RbCe2S4 [#62] / r2SCAN+rVV10 / mean atomic volume: 28 Å3/atom
Rb2BiPuSe4 [P2/m] / r2SCAN+rVV10 / mean atomic volume: 32 Å3/atom
AgCd2GaSe2S2 [#6] / r2SCAN+rVV10 / mean atomic volume: 25 Å3/atom
RbNa3WO5 [#12] / DFT-r2SCAN / mean atomic volume: 15 Å3/atom
Ca3Ag4 [#148] / DFT-r2SCAN / mean atomic volume: 24 Å3/atom
barium orthophosphate [#14] / DFT-r2SCAN / mean atomic volume: 20 Å3/atom [experiment: Ba3(PO4)2 (R-3m): volume = 14.64 Å³/atom (diffraction)]
Bi(NO3)3 [#14] / r2SCAN+rVV10 / mean atomic volume: 13 Å3/atom
Ga2AtBr [#12] / r2SCAN+rVV10 / mean atomic volume: 35 Å3/atom
Sc2AgAl [P4/mmm] / DFT-r2SCAN / mean atomic volume: 20 Å3/atom
Na4Sc3PuS8 [R-3m] / DFT-r2SCAN / mean atomic volume: 21 Å3/atom
MoNiAs2 [#194] / DFT-r2SCAN / mean atomic volume: 15 Å3/atom
BaLaON [#160] / DFT-r2SCAN / mean atomic volume: 20 Å3/atom
cubic perovskite CaCoH3 / DFT-r2SCAN / mean atomic volume: 9 Å3/atom
Pb2CeF8 [C2/m] / r2SCAN+rVV10 / mean atomic volume: 14 Å3/atom
Ag3TcCl8 [#21] / r2SCAN+rVV10 / mean atomic volume: 24 Å3/atom
Tm4Ir7Ge6 [#229] / DFT-r2SCAN / mean atomic volume: 17 Å3/atom
LaYIr [C2/m] / DFT-r2SCAN / mean atomic volume: 27 Å3/atom
Cs4OF2 [#55] / r2SCAN+rVV10 / mean atomic volume: 28 Å3/atom
Y3Ga3Al2 [#63] / DFT-r2SCAN / mean atomic volume: 21 Å3/atom
CaMn(SO4)2 [#164] / r2SCAN+U / mean atomic volume: 13 Å3/atom
Sc6As3P2Se [#12] / DFT-r2SCAN / mean atomic volume: 20 Å3/atom
Hf2Ti4In3 [#12] / DFT-r2SCAN / mean atomic volume: 20 Å3/atom
NbNiRhIr [#47] / DFT-r2SCAN / mean atomic volume: 14 Å3/atom
Y2Cu2O5 [#12] / DFT-r2SCAN / mean atomic volume: 12 Å3/atom [experiment: Y2Cu2O5 (Pna21): volume = 13.07 Å³/atom (diffraction)]